Calculated properties

tetragonal MgCd₃S₄ (P4̄m2, tetragonal) was studied in DFT-HSE06, where its computed band-gap energy equals 2.60 eV.
Within optB88-vdW, TiPd2Cu (I4/mmm) (on the lattice of HfPd2Cu) is found to have a computed band-gap energy of 0.00 eV.
orthorhombic Sr₂CdAsSb (Cmc2₁, orthorhombic) was studied in DD-r2SCANH, where its computed band-gap energy equals 1.17 eV.
monoclinic MoNbW₂C₂ (Pm, monoclinic) was studied in DFT-HSE06, where its computed band-gap energy equals 0.00 eV.
Within DFT-HSE06, monoclinic Ba₂HgBiSb (P2₁/m, monoclinic) is found to have a computed band-gap energy of 0.00 eV.
monoclinic CuScO₂ (C2/m, monoclinic) was studied in SCAN, where its computed band-gap energy equals 2.50 eV. Experimentally, CuScO2 (phase not stated) has an optical gap of 3.3 eV.
Within DFT-HSE06, anatase TiO₂ (I4₁/amd, tetragonal) (+1.6% strain along [001], no Poisson relaxation) is found to have a computed band-gap energy of 3.74 eV. When unstrained TiO2 (anatase, I41/amd) is measured, the band gap is 3.2 eV (bulk).
cubic Cs₂NaAlH₆ (Fm3̄m, cubic) was studied in r2SCANh, where its computed band-gap energy equals 3.35 eV.
zinc-blende GaSb (at 3 gigapascals) was studied in DFT-HSE06, where its computed band-gap energy equals 1.18 eV. Experimentally, GaSb (zincblende, F-43m) at ambient pressure has a band gap of 0.81 eV (4 K).
MgAl₂O₄ spinel (Fd3̄m, cubic) (-0.8% (111) biaxial strain) was studied in SCAN0, where its computed band-gap energy equals 8.50 eV.
3C-SiC (F4̄3m, cubic) ([110]–[001] shear strain: +0.75%) was studied in PBEsol+D3(BJ), where its computed band-gap energy equals 1.37 eV. When unstrained SiC (beta, F-43m) is measured, the band gap is 2.4 eV.
Within r2SCANh, orthorhombic Cd₂Hg₂STe₃ (Pmm2, orthorhombic) is found to have a computed band-gap energy of 0.64 eV.
Within M08-HX, rhombohedral CsTlZrBr₆ (R3, rhombohedral) is found to have a computed band-gap energy of 6.24 eV.
trigonal ZrSn₂S₅Se (P3m1, trigonal) was studied in rVV10, where its computed band-gap energy equals 0.49 eV.
Within DFT-r2SCAN, orthorhombic BeCdZn₂Se₄ (Pmm2, orthorhombic) is found to have a computed band-gap energy of 1.91 eV.
Y3Au2Si (P4/mmm) (on the lattice of Y3Au2Ga) was studied in DFT-HSE06, where its computed band-gap energy equals 0.00 eV.